Simulation summary

BaAg2Sn3 (P6/mmm)
functional: DFT (r2SCAN)
formation energy: -0.28 eV per atom

CsRbLi2Sn2S4 (Cm)
functional: hybrid DFT (HSE06)
remark: doubtful: it relaxed to a cell whose proportions differ from the given one's by over 8%
formation energy: -1.03 eV per atom

Ba2Ir2Zn (R-3m)
functional: DFT (LDA)
remark: doubtful: it includes the strain energy of another functional's geometry
formation energy: -0.01 eV per atom

In₄O₅Te (C2/m)
functional: hybrid DFT (HSE06)
formation energy: -0.99 eV per atom

PdPtBr₆ (R3̄)
functional: r2SCAN+rVV10+SOC
formation energy: -0.50 eV per atom

NaBC (P6₃/mmc)
functional: DFT (r2SCAN)
formation energy: -0.15 eV per atom

Lu₂S₂O₆ClF (Pm)
functional: DFT (r2SCAN)
formation energy: -2.48 eV per atom

CuAu-ordered CuInS₂ (P4̄m2)
functional: RPA@r2SCAN
formation energy: -0.71 eV per atom
observed: CuInS2 (I-42d): formation enthalpy -222 kJ/mol (give or take 0.034, from 902 to 1,110 K, by Knudsen-cell mass spectrometry)

Rb4SnP2 (R-3m)
functional: optB88-vdW
formation energy: -0.28 eV per atom

SrAgLiSi₂ (I4̄m2)
functional: DFT (PBEsol)
formation energy: -0.38 eV per atom

CaTiGa (P4/nmm)
functional: PET-MAD-S 1.6 (machine-learned potential)
formation energy: -0.35 eV per atom

YNbS4 (P2/c)
functional: OFR2
formation energy: -1.50 eV per atom

SeAs₂O₆F₂ (P3̄)
functional: LAK
remark: doubtful: it includes the strain energy of another functional's geometry
formation energy: -1.22 eV per atom

ordered In₀.₆Al₀.₄P₀.₆Sb₀.₄ (Imm2)
functional: r2SCAN+D3(BJ)
formation energy: -0.35 eV per atom

BeZnSn₂As₄ (I4̄)
functional: PET-OMat-S+D3(BJ) (machine-learned potential)
formation energy: -0.13 eV per atom

Hf₈CoRhZn₂ (I4/mmm)
functional: DFT (LDA)
remark: doubtful: it includes the strain energy of another functional's geometry
formation energy: -0.29 eV per atom

Sn₃Ge₈C (P3m1)
functional: MACE-MPA-0 (machine-learned potential)
formation energy: 0.29 eV per atom

CaBe3 (P63/mmc)
functional: DFT (LDA)
remark: doubtful: it includes the strain energy of another functional's geometry
formation energy: 0.25 eV per atom

Pt₂CdCu (P4mm)
functional: DFT (r2SCAN)
formation energy: -0.13 eV per atom

Sc5Ga3N8 (P4mm)
functional: DFT (PBEsol)
formation energy: -1.31 eV per atom

In2SnS (I-42d)
functional: DFT (r2SCAN)
formation energy: -0.31 eV per atom

InGa2PSb2 (Cm)
functional: DFT (PBEsol)
formation energy: -0.14 eV per atom

KHCl₂ (R3̄m)
functional: RPA@r2SCAN
formation energy: -1.35 eV per atom

Al₂PtPd (P4/mmm)
functional: DFT (r2SCAN)
formation energy: -0.96 eV per atom

ordered AlSb₀.₅As₀.₅ (P4̄m2), 2 + 2 superlattice
functional: DFT (r2SCAN)
formation energy: -0.42 eV per atom

Fe3Ni2 (C2/m)
functional: DFT (r2SCAN)
formation energy: -0.03 eV per atom

CsRb₃AuI₂Cl (Pm)
functional: AM05
remark: doubtful: it includes the strain energy of another functional's geometry
formation energy: -1.28 eV per atom

CaSc2O4 (Fd-3m)
functional: hybrid DFT (HSE06)
remark: doubtful: it includes the strain energy of another functional's geometry
formation energy: -3.55 eV per atom

Au₅Pd (P4/mmm)
functional: DFT (r2SCAN)
formation energy: -0.05 eV per atom

NiAu₄Ag (P4/mmm)
functional: MACE-MPA-0 (machine-learned potential)
formation energy: 0.01 eV per atom

LaPd₅Sn₂ (I4/mmm)
functional: PET-OMAD-S (machine-learned potential)
formation energy: -0.56 eV per atom

Cs₂KAlCl₆ (Fm3̄m)
functional: MS2
remark: doubtful: it includes the strain energy of another functional's geometry
formation energy: -2.02 eV per atom